When ordered Si0.5Ge0.1Sn0.4 in I-4m2 is calculated with DFT-PBEsol, the VRH shear modulus G is 40.46 GPa, the E_VRH is 100.4 GPa, the elastic stiffness constant C11 is 124.1 GPa, the elastic stiffness constant C12 is 23.52 GPa and the elastic stiffness constant C13 is 45.17 GPa. When CSi9 in R3m is calculated with PET-MAD-S 1.6 (machine-learned potential), the B_0 is 99 GPa. When VPd2 in Cmcm is calculated with DFT-HSE06, the total magnetic moment per atom is 0.79 μB/atom. When AgInC4N4 in P-43m is calculated with DFT-PBEsol (remark: without LO-TO splitting), the top zone-centre optical mode is 2254 1/cm. When AlGa2Ge in P4/mmm is calculated with PET-OMat-S (machine-learned potential), the atomic volume is 18.5 A^3/atom. We ran DFT-HSE06 on Sc2IrCu in Fm-3m ((110)-plane biaxial strain: +1.6%) (remark: without LO-TO splitting) and found that its top zone-centre optical mode is 274 1/cm. We ran DFT-PBEsol on Sb2GeO5 in Cmc2_1 and found that its v_t (polycrystal) is 2.369 km s⁻¹ and its Debye temperature from elastic wave velocities is 325.4 K. When Li2TlAsSe4 in I-42m (in the unit cell of Li2TlAsS4) is calculated with DFT-HSE06, the ⟨d_NN⟩ is 2.448 Å and the mean distance between the Se site and its first-shell neighbors is 2.299 Å. When ZnAg3 in Pm-3m is calculated with rev-vdW-DF2, the N(E) within ~0.2 eV of E_F is 0.271 states/eV per atom and the average band velocity magnitude at E_F is 12.53 10⁵ m/s. We ran DFT-PBEsol on Zr3In2Zn in P4/mmm and found that its lowest Γ-point phonon frequency excluding acoustic modes (imaginary reported as negative) is 75.73 1/cm, its phonon-limited basal-plane resistivity at 300 K is 19.87 μΩ cm, its phonon-limited electrical resistivity ρ_c at 300 K is 89.56 μΩ cm, its EPC constant λ is 0.334 and its mean free path of electrons at 300 K is 7.138 nm. When LuInSe2 in Amm2 is calculated with DFT-r2SCAN (remark: without LO-TO splitting), the top zone-centre optical mode is 213 1/cm. We ran DFT-r2SCAN on ordered Mg0.6Hg0.4Te in R3m and found that its electron effective mass m* is 0.08 m_e. We ran BLYP on MnPt2Ga in P4/mmm (remark: not the ground state; doubtful: it includes the strain energy of another functional's geometry) and found that its formation energy from the elements is -0.42 eV per atom. We ran DFT-PBEsol on ordered Ta5Mo0.5W0.5 in C2/m ((001)-plane biaxial strain: +1.5%) and found that its lowest Γ-point phonon frequency excluding acoustic modes (imaginary reported as negative) is 65.63 1/cm. We ran DFT-PBEsol on ordered Ta2W0.5Mo0.5 in P4/mmm and found that its lowest Γ-point phonon frequency excluding acoustic modes (imaginary reported as negative) is 47.55 1/cm, its phonon-limited basal-plane resistivity at 300 K is 9.037 μΩ cm, its phonon-limited electrical resistivity ρ_c at 300 K is 16.63 μΩ cm, its EPC constant λ is 0.534 and its mean free path of electrons at 300 K is 7.301 nm. When wurtzite InP in P63mc (+1.5% uniaxial strain along [1-100], other dimensions held) is calculated with B3PW91, the calculated band gap E_g is 1.52 eV. Measurements on InP (P63mc) find a band gap of 1.42 eV (nanostructure, 300 K, photoluminescence). When BaAgAuF6 in C2 is calculated with DFT-r2SCAN (remark: without LO-TO splitting), the top zone-centre optical mode is 601 1/cm. We ran optB88-vdW on Ni2Ir in P-6m2 and found that its formation energy from the elements is 0.08 eV per atom. When Fe2Pt3Ni in C2/m is calculated with DFT-PBEsol (remark: without LO-TO splitting), the top zone-centre optical mode is 243 1/cm. When BaPt3 in R-3m is calculated with HSEsol, the calculated band gap E_g is 0.00 eV. When AlIn3P3As in Pm is calculated with DFT-HSE06, the calculated band gap E_g is 1.62 eV. We ran GAM on CsKAgSb in Ama2 and found that its formation energy from the elements is -0.26 eV per atom. We ran PET-OMAD-S (machine-learned potential) on In2GaBSb4 in Pmm2 and found that its atomic volume is 28.2 A^3/atom. We ran DFT-HSE06 on Al6P5As in P-4m2 and found that its calculated direct band gap is 2.210 eV. When AgZn2Ga in R3m is calculated with DFT-r2SCAN, the N(E) within ~0.2 eV of E_F is 0.264 states/eV per atom and the average band velocity magnitude at E_F is 10.43 10⁵ m/s. We ran DFT-HSE06 on Pt3Pd5 in R-3m (in the unit cell of Pt3Ag5) and found that its calculated band gap E_g is 0.00 eV. When Al2S3 in R-3 is calculated with DFT-HSE06, the calculated direct band gap is 3.396 eV. In experiments on Al2S3 (α, P61), the band gap is 4.1 eV (300 K). When V2MoCr in Fm-3m (+1.5% axial strain in the [110] direction) is calculated with HISS, the lowest Γ-point phonon frequency excluding acoustic modes (imaginary reported as negative) is 234.1 1/cm. We ran DFT-r2SCAN on SnHfO3 in R3m and found that its calculated band gap E_g is 3.14 eV. When InZn2 in C2/m is calculated with DFT-PBEsol, the N(E) within ~0.2 eV of E_F is 0.287 states/eV per atom. When BiAs3S6 in P21/m is calculated with r2SCAN+D3(BJ), the reciprocal of the direction-averaged inverse hole effective mass is 0.800 m_e. We ran r2SCAN+rVV10 on SnIn4Te7 in P-3m1 (remark: without LO-TO splitting) and found that its top zone-centre optical mode is 159 1/cm.